NbZrTi2O8 in I-4m2
functional: SevenNet-0 (machine-learned potential)
B_0: 172 GPa

monoclinic technetium dioxide (TcO2) in #14
functional: optB86b-vdW
N(E) within ~0.4 eV of E_F: 0.534 states/eV per atom

orthorhombic ZrSiGe2 in #38
functional: DFT-PBE
remark: without LO-TO splitting
ω_max(Γ): 319 cm⁻¹

B2 MnPd in Pm-3m, +1.5% biaxial strain in the (001) plane, other dimensions held
functional: SCAN
total magnetic moment per atom: 0.00 μB per atom

KLaZrTiO6 in I-4
functional: HSE03
theoretical electronic band gap: 3.86 eV

Ba2InSbS5 in Cmc21, on the lattice of Ba2InSbSe5
functional: DFT-PBEsol
theoretical electronic band gap: 1.00 eV

orthorhombic ordered ZnSe0.2Te0.8 in #44, +2.25% biaxial strain in the (001) plane, other dimensions held
functional: Stillinger-Weber (force field)
total energy per atom referenced to zero strain: 11.21 meV per atom
mean in-plane stress σ_∥ (positive = tensile): 2.797 GPa

tetragonal gallium phosphate (GaPO4) in #82
functional: r²SCAN0
theoretical electronic band gap: 7.90 eV
experiment: GaPO4 (P3121): band gap = 7.1 eV

rhombohedral CuCNTe in #160
functional: DFT-PBEsol
electron effective mass: 0.67 m_e

tetragonal NaKHgTe2 in #115
functional: DFT-PBEsol
density: 4.723 g/cc
mean NN distance: 3.070 angstrom
unit cell dimension a: 5.131 angstrom
length of lattice vector c: 6.915 angstrom
average K-site bond length (8 nearest neighbors): 3.455 angstrom

trigonal ordered Sn0.5Ge0.25Si0.25 in #156, at 1.5 GPa
functional: PET-OMat-S (machine-learned potential)
average volume per atom: 28.2 A^3/atom

6H-germanium carbide, started as P63mc
functional: DFT (r2SCAN)
ΔE (vs. P3m1 phase): -0.53 meV per atom

WS2, sheet
functional: PET-MAD-S 1.6 (machine-learned potential)
average in-plane Young's modulus Y_2D: 139.8 N/m

β-quartz silica, +2% uniaxial strain along [0001], other dimensions held
functional: GLLB-SC
theoretical electronic band gap: 9.66 eV
experiment: unstrained SiO2 (amorphous, fused silica): band gap = 9.0 eV (298 K)

orthorhombic BaSrCrO4 in #33
functional: DFT (r2SCAN)
total magnetic moment per atom: 0.29 μB per atom

orthorhombic CuVOSe in #25
functional: PET-OMat-S (machine-learned potential)
remark: doubtful: it relaxed to a cell whose proportions differ from the given one's by over 8%
G_VRH: 23.04 GPa
aggregate Young's modulus Y (VRH): 63.54 GPa
Poisson's ratio from the Hill-averaged bulk and shear moduli: 0.379
longitudinal sound velocity v_l (polycrystalline): 4.754 km s⁻¹
polycrystalline transverse sound velocity: 2.098 km s⁻¹
elastic Debye temperature θ_D: 276.3 K

orthorhombic CoSnH3 in #63
functional: DFT (LDA)
N(E) within ~0.2 eV of E_F: 0.351 states/eV per atom

WMoO6 in P21/m, +2.25% biaxial strain in the (001) plane
functional: rev-vdW-DF2
electron effective mass: 0.74 m_e

orthorhombic TaSbO5 in #63
functional: DFT-PBE
average volume per atom: 14.1 A^3/atom

orthorhombic Ba2SrTi3O9 in #25, -1% uniaxial strain along [010]
functional: DFT (r2SCAN)
average volume per atom: 12.6 A^3/atom

W4S5Se3 in Cm, Cm order with 45% unlike pairs
functional: PBE+D3(BJ)
formation enthalpy: -0.80 eV per atom

tetragonal ordered PbHf0.5Zr0.5O3 in #123
functional: DFT-PBE
theoretical smallest direct gap: 2.302 eV

1T-hafnium diselenide in #164, -1.5% biaxial strain in the (0001) plane
functional: PET-OMat-S+D3(BJ) (machine-learned potential)
average volume per atom: 23.7 A^3/atom

2H-molybdenum ditelluride, -1% biaxial strain in the (0001) plane
functional: rev-vdW-DF2
ε_⊥ (normal to the (0001) plane): 0.527 %

cubic ordered Sn0.5Si0.5O2 in #216
functional: SevenNet-0+D3(BJ) (machine-learned potential)
average volume per atom: 22.7 A^3/atom

tetragonal Sr2Fe2OS2F2 in #139
functional: DFT-PBEsol
unit cell dimension a: 3.925 angstrom
length of lattice vector c: 17.86 angstrom
density: 4.890 g/cc
mean NN distance: 2.305 angstrom
experiment: a = 4.036, c = 17.991 Å (tetragonal layered oxychalcogenide, 300 K, neutron powder diffraction)

orthorhombic Sr2OI2 in #72, +1% biaxial strain in the (100) plane
functional: MACE-MPA-0 (machine-learned potential)
total energy per atom referenced to zero strain: 0.736 meV per atom
mean in-plane stress σ_∥ (positive = tensile): 0.356 GPa

Ga in Cmce, -4.5% biaxial strain in the (001) plane
functional: DFT-PBEsol
remark: doubtful
average volume per atom: 18.5 A^3/atom
experiment: unstrained Ga (Cmce): volume = 19.47 Å³/atom (diffraction)

L10 NiFe in #123, +1.5% uniaxial strain along [100], other dimensions held
functional: DFT (LDA)
N(E) within ~0.2 eV of E_F: 0.719 states/eV per atom
Fermi-surface average of v_F: 4.086 10⁵ m/s
electron spin polarization in an energy window around E_F: -11.48 %
largest on-site spin moment: 2.380 μ_B
total energy per atom referenced to zero strain: 2.870 meV per atom
uniaxial stress (tension positive): 6.069 GPa
experiment: unstrained Fe0.5Ni0.5 (alloy, Fm-3m): ordered moment = 2.6 μB (for Fe, neutron diffraction and magnetometry)

hexagonal TiMoN2 in #194, at 4 GPa
functional: DFT (r2SCAN)
N(E) within ~0.2 eV of E_F: 0.591 states/eV per atom

half-Heusler MgAuSn in F-43m
functional: DFT-PBE
N(E) within ~0.2 eV of E_F: 0.341 states/eV per atom
Fermi-surface average of v_F: 10.03 10⁵ m/s

ZrGeSi2O8 in C2/m
functional: DFT-PBEsol
average volume per atom: 9.4 A^3/atom